formula, space group, system, functional, calculated smallest direct gap [eV], expt.
zinc blende cadmium(II) sulfide, F-43m, +1.5% shear strain between [001] and [110], DFT (PBEsol), 0.941, "unstrained CdS (zincblende, F-43m): band gap = 2.4 eV (300 K, direct)"
BiScAl2O6, R3, -, DFT (PBEsol), 2.982, -
InTe (indium(II) telluride), -, "2D sheet, on the lattice of InSe", revPBE, 1.919, -
TiSiN2O, Cc, -, vdW-DF-C09, 2.596, -
SnZn3Hf4O12, Im-3, -, WC, 3.659, -
CaF2 (calcium difluoride), Fm-3m, +2% biaxial strain in the (001) plane, GW (G0W0@PBE), 10.55, "unstrained CaF2 (fluorite, Fm-3m): smallest direct gap = 11.7 eV (single crystal, Γ15-Γ1 interband transition, above exciton peak, reflection spectra)"
InGa3Se3S, P3m1, -, HSE06@PBE, 1.397, -
Sn3Si5, Amm2, -, PBE0, 1.082, -
Sr3Zr2O7, I4/mmm, on the lattice of Sr3Ru2O7, AM05+U, 3.436, -
NaSbTe2, P3m1, -, BLYP, 0.621, "NaSbTe2 (alloy, Fm-3m): band gap = 0.47 eV"
ZrSi2N4, Pm, -1% uniaxial strain along [100], GFN1-xTB (tight binding), 1.432, -
trigonal elemental selenium, -, -, HSEsol, 1.126, smallest direct gap = 1.95 eV (at an unstated temperature)